Simulation summary

tetragonal Ti2ZrHfO8 (space group P422), -1.5% axial strain in the [110] direction | MACE-MPA-0 (machine-learned potential) | volume: 10.7 Å³/atom
rock-salt PbSe (space group Fm-3m), started as rocksalt | GFN1-xTB (tight binding) | volume: 26.0 Å³/atom; vs lab value: volume 28.67 Å³/atom (298 K, diffraction)
Ta2O5 (space group Cmmm), +2% uniaxial strain along [010] | PBE (remark: without LO-TO splitting) | highest zone-center phonon frequency: 797 cm-1
hexagonal sodium selenide (space group P6_3/mmc) | r²SCAN | bulk modulus: 28 GPa
Al2AsSb (space group R3m), +0.75% biaxial strain in the (0001) plane | PBEsol0 | calculated smallest direct gap: 1.760 eV
monoclinic GeSi2 (space group Cm), +2% axial strain in the [100] direction | GFN1-xTB (tight binding) | volume: 23.0 Å³/atom
cubic indium suboxide (space group Pn-3m) | PBE | mean distance to the nearest neighbour: 2.226 Å | lattice constant a: 5.142 Å | mean distance from the In site to its 2 nearest neighbours: 2.226 Å
monoclinic ordered Sn0.5Ge0.5O2 (space group Cc) | MACE-MPA-0 (machine-learned potential) | volume: 23.4 Å³/atom
rhombohedral ScY3O6 (space group R3), biaxially strained by +0.5% in the (10-10) plane | LDA | volume: 13.2 Å³/atom
tetragonal Al7Ni (space group I4/mmm) | r²SCAN | density of states within about 0.2 eV of the Fermi level: 0.302 states/eV per atom
trigonal TiSiC2 (space group P3m1), uniaxially strained by -3% along [0001], zero transverse strain | PBE | lowest optical phonon at the zone centre (negative if imaginary): 102.8 cm⁻¹ | mean electronic relative permittivity: 12.53 | long-wavelength refractive index (mean over directions): 3.539
HgZnSe2 (space group P3m1), -1.6% biaxial strain in the (10-10) plane | PBE | energy relative to the unstrained cell: 3.709 meV/atom | mean in-plane stress, positive in tension: -1.262 GPa
delafossite AlAuO2 (space group R-3m) | LDA | elastic Debye temperature: 430.9 K
sinoite (disilicon dinitride oxide) | r²SCAN | volume: 11.9 Å³/atom; vs lab value: volume 11.70 Å³/atom (diffraction)
orthorhombic NbPb2ScO6 (space group Pmm2), biaxially strained by -3% in the (010) plane | B3LYP | calculated smallest direct gap: 3.970 eV; vs lab value: unstrained NbPb2ScO6 (alloy, Pm-3m): band gap 3.2 eV (optical absorption edge)
Al2InGaO6 (space group P-6m2) | SevenNet-0+D3(BJ) (machine-learned potential) | formation energy: -2.11 eV/atom